## Cu6RhPt in P4/mmm
MACE-MPA-0 (machine-learned potential) results
formation energy: -0.06 eV/atom

## Ag2SrBaSbAs in C2/m
DFT (PBEsol) results
remark: doubtful: it relaxed to a cell whose proportions differ from the given one's by over 8%
formation energy: -0.79 eV/atom

## ZrTi2B6 in R-3m
DFT (LDA) results
remark: doubtful: it includes the strain energy of another functional's geometry
formation energy: -1.07 eV/atom

## ThSrBr6 in R-3
DFT (r2SCAN) results
formation energy: -2.26 eV/atom

## Pt4Nb3Ta5 in I4mm
DFT (r2SCAN) results
formation energy: -0.47 eV/atom

## Pb2CdS3 in Cmcm
DFT (r2SCAN) results
formation energy: -0.69 eV/atom

## GaYLi2Te4 in I-4
SCAN+rVV10 results
formation energy: -0.91 eV/atom

## Cr4SeS7 in Cm
r2SCAN+rVV10 results
formation energy: -0.71 eV/atom

## Ru3HfSc2Si3 in Amm2
PET-MAD-S 1.6 (machine-learned potential) results
formation energy: -0.99 eV/atom

## Na2ZrO3 in Cmmm
DFT (PBEsol) results
formation energy: -2.54 eV/atom
experiment: Na2ZrO3 (C2/c): formation enthalpy -1686 kJ/mol, or -2.913 eV/atom (powder, 298.15 K, hydrofluoric-acid solution calorimetry)

## AgSrP in P-6m2
hybrid DFT (HSE06) results
remark: doubtful: it includes the strain energy of another functional's geometry
formation energy: -0.79 eV/atom

## V2Na2Br5Cl in Amm2
DFT (r2SCAN) results
remark: not the ground state
formation energy: -1.51 eV/atom

## Ti2ZrHfN4 in Pmm2
PET-MAD-S 1.6 (machine-learned potential) results
formation energy: -1.88 eV/atom

## RuCu7 in Fm-3m
DFT (PBEsol) results
formation energy: 0.15 eV/atom

## Au2SrBa4S7O in Cm
DFT (PBEsol) results
formation energy: -1.49 eV/atom

## RuVSi in P63/mmc
hybrid DFT (HSE06) results
formation energy: -0.63 eV/atom

## ZrTaCN in P63mc
hybrid DFT (HSE06) results
formation energy: -1.15 eV/atom

## CoCuS2 in P21/m
DFT (PBEsol) results
formation energy: -0.38 eV/atom

## Sc6Zn2HgAl3 in Cmmm
TM results
remark: doubtful: the cell isn't fully relaxed
formation energy: -0.43 eV/atom

## FeAl2Si in P63/mmc
DFT (r2SCAN) results
formation energy: -0.24 eV/atom

## NbW3 in Pm-3n
hybrid DFT (HSE06) results
formation energy: 0.20 eV/atom

## CoGeN2 in P63/mmc
DFT (PBEsol) results
formation energy: 0.30 eV/atom

## ZnBa2O2ClBr in I4mm
SevenNet-l3i5+D3(BJ) (machine-learned potential) results
formation energy: -2.32 eV/atom

## NbTa2MoC4 in Pmmm
SG4 results
formation energy: -0.48 eV/atom